DFT results

Experiment gives Sc2O3 (Ia-3) a refractive index of 1.9943 (single crystal, at 589.3 nm, small-prism refractometry).
Task: estimate the r2SCAN with independent particles and HSE06's gap, at long wavelengths result for cubic scandia (gap: HSE06, wavelength: 589, thickness: 500).
Answer: long-wavelength refractive index (IPA) 1.976 and independent-particle birefringence Δn in the long-wavelength limit 0.000

Q: What does r2SCAN with independent particles and HSE06's gap, at long wavelengths give for chalcopyrite MgSnP2 (gap: HSE06, wavelength: 589, thickness: 500)?
A: The long-wavelength refractive index (IPA) is 2.82 and the independent-particle birefringence Δn in the long-wavelength limit is 0.033.

In experiments on MnMoO4 (C2/m), the refractive index is 2.11 (mean index, strongly birefringent).
Q: What does r2SCAN+U with independent particles and r2SCAN+U's gap, at long wavelengths give for α-manganese molybdate [C2/m, No. 12] (gap: own, wavelength: 589, thickness: 30)?
A: The long-wavelength refractive index (IPA) is 2.15 and the independent-particle birefringence Δn in the long-wavelength limit is 0.037.

Q: What does r2SCAN with independent particles and HSE06's gap, at long wavelengths give for BaAl2Sb2O7 [R32, No. 155] (gap: HSE06, wavelength: 589, thickness: 500)?
A: The long-wavelength refractive index (IPA) is 1.81 and the independent-particle birefringence Δn in the long-wavelength limit is 0.086.

Q: What does r2SCAN with independent particles and HSE06's gap, at long wavelengths give for Na2ZrSe3 [C2/m, No. 12] (gap: HSE06, wavelength: 589, thickness: 500)?
A: The long-wavelength refractive index (IPA) is 2.585 and the independent-particle birefringence Δn in the long-wavelength limit is 0.186.

Q: What does r2SCAN with independent particles and HSE06's gap, at long wavelengths give for monoclinic aluminium niobate (gap: HSE06, wavelength: 589, thickness: 500)?
A: The long-wavelength refractive index (IPA) is 1.969 and the independent-particle birefringence Δn in the long-wavelength limit is 0.076.

Task: estimate the r2SCAN with independent particles and r2SCAN's gap, at long wavelengths result for Tl2VF5 [P4/mmm, No. 123] (gap: own, wavelength: 193, thickness: 500).
Answer: long-wavelength refractive index (IPA) 1.78 and independent-particle birefringence Δn in the long-wavelength limit 0.010

Task: estimate the r2SCAN with independent particles and HSE06's gap, at long wavelengths result for GaAl2Sb3 [Cc, No. 9] (gap: HSE06, wavelength: 1550, thickness: 500).
Answer: long-wavelength refractive index (IPA) 3.296 and independent-particle birefringence Δn in the long-wavelength limit 0.006

Q: What does r2SCAN+rVV10 with independent particles and HSE06's gap, at long wavelengths give for In4Se3 [Pnnm] (gap: HSE06, wavelength: 589, thickness: 500)?
A: The long-wavelength refractive index (IPA) is 3.54 and the independent-particle birefringence Δn in the long-wavelength limit is 0.583.

Q: What does r2SCAN with independent particles and r2SCANh's gap, at long wavelengths give for antiperovskite Ca3BiN [Pm-3m] (gap: own, wavelength: 589, thickness: 500)?
A: The long-wavelength refractive index (IPA) is 2.949 and the independent-particle birefringence Δn in the long-wavelength limit is 0.000.

Task: estimate the r2SCAN+U with independent particles and r2SCAN+U's gap, at long wavelengths result for SrV3O7 [Pmmn, No. 59] (gap: own, wavelength: 589, thickness: 500).
Answer: long-wavelength refractive index (IPA) 2.07 and independent-particle birefringence Δn in the long-wavelength limit 0.274

Task: estimate the r2SCAN+U with independent particles and HSE06's gap, at long wavelengths result for Ba3Ru2O9 [C2/c] (gap: HSE06, wavelength: 589, thickness: 30).
Answer: long-wavelength refractive index (IPA) 2.45 and independent-particle birefringence Δn in the long-wavelength limit 0.163

Task: estimate the r2SCAN with independent particles and HSE06's gap, at long wavelengths result for Ag2HgSiSeS3 [Cm, No. 8] (gap: HSE06, wavelength: 589, thickness: 500).
Answer: long-wavelength refractive index (IPA) 2.582 and independent-particle birefringence Δn in the long-wavelength limit 0.091

Task: estimate the r2SCAN with independent particles and HSE06's gap, at long wavelengths result for CaBiTaO5 [P2_1, No. 4] (gap: HSE06, wavelength: 589, thickness: 500).
Answer: long-wavelength refractive index (IPA) 2.15 and independent-particle birefringence Δn in the long-wavelength limit 0.094

Task: estimate the r2SCAN with independent particles and r2SCAN+rVV10's gap, at long wavelengths result for Hg2P3Cl [C2/c, No. 15] (gap: own, wavelength: 1550, thickness: 500).
Answer: long-wavelength refractive index (IPA) 3.23 and independent-particle birefringence Δn in the long-wavelength limit 0.165

Q: What does r2SCAN+U with independent particles and HSE06's gap, at long wavelengths give for BiMnAlO5 [Pbam] (gap: HSE06, wavelength: 589, thickness: 500)?
A: The long-wavelength refractive index (IPA) is 2.37 and the independent-particle birefringence Δn in the long-wavelength limit is 0.077.

Q: What does r2SCAN with independent particles and HSE06's gap, at long wavelengths give for AlGeO3 [P-31m, No. 162] (gap: HSE06, wavelength: 193, thickness: 500)?
A: The long-wavelength refractive index (IPA) is 1.78 and the independent-particle birefringence Δn in the long-wavelength limit is 0.042.

Task: estimate the r2SCAN with independent particles and HSE06's gap, at long wavelengths result for TiO(SO4) (titanium oxysulfate) [Pnma, No. 62] (gap: HSE06, wavelength: 589, thickness: 500).
Answer: long-wavelength refractive index (IPA) 1.84 and independent-particle birefringence Δn in the long-wavelength limit 0.121

Task: estimate the r2SCAN with independent particles and r2SCANh's gap, at long wavelengths result for Pb3SnTe4 [P4/mmm] (gap: own, wavelength: 589, thickness: 500).
Answer: long-wavelength refractive index (IPA) 4.87 and independent-particle birefringence Δn in the long-wavelength limit 0.039

Q: What does r2SCAN with independent particles and HSE06's gap, at long wavelengths give for CaBe2N2 [I4/mcm, No. 140] (gap: HSE06, wavelength: 589, thickness: 500)?
A: The long-wavelength refractive index (IPA) is 2.11 and the independent-particle birefringence Δn in the long-wavelength limit is 0.065.

Task: estimate the r2SCAN with independent particles and HSE06's gap, at long wavelengths result for ZrNb3O6 [R-3, No. 148] (gap: HSE06, wavelength: 589, thickness: 500).
Answer: long-wavelength refractive index (IPA) 2.674 and independent-particle birefringence Δn in the long-wavelength limit 0.036

Task: estimate the r2SCAN with independent particles and HSE06's gap, at long wavelengths result for monoclinic LuAM (gap: HSE06, wavelength: 589, thickness: 500).
Answer: long-wavelength refractive index (IPA) 1.837 and independent-particle birefringence Δn in the long-wavelength limit 0.021

Task: estimate the r2SCAN with independent particles and HSE06's gap, at long wavelengths result for ZrVO4 [P2/c, No. 13] (gap: HSE06, wavelength: 193, thickness: 500).
Answer: long-wavelength refractive index (IPA) 2.26 and independent-particle birefringence Δn in the long-wavelength limit 0.124

Task: estimate the r2SCAN with independent particles and HSE06's gap, at long wavelengths result for Ba2TiOF6 [Cc, No. 9] (gap: own, wavelength: 589, thickness: 500).
Answer: long-wavelength refractive index (IPA) 1.63 and independent-particle birefringence Δn in the long-wavelength limit 0.132

Measurements on Bi2Te4O11 (chekhovichite, P21) find a refractive index of 2.5 (at 589 nm, middle principal value).
Q: What does r2SCAN with independent particles and HSE06's gap, at long wavelengths give for Bi2Te4O11 [C2/c, No. 15] (gap: HSE06, wavelength: 589, thickness: 500)?
A: The long-wavelength refractive index (IPA) is 2.16 and the independent-particle birefringence Δn in the long-wavelength limit is 0.213.

Task: estimate the r2SCAN+U with independent particles and HSE06's gap, at long wavelengths result for Ca2TiWO6 [P2_1/c, No. 14] (gap: HSE06, wavelength: 470, thickness: 500).
Answer: long-wavelength refractive index (IPA) 2.67 and independent-particle birefringence Δn in the long-wavelength limit 0.109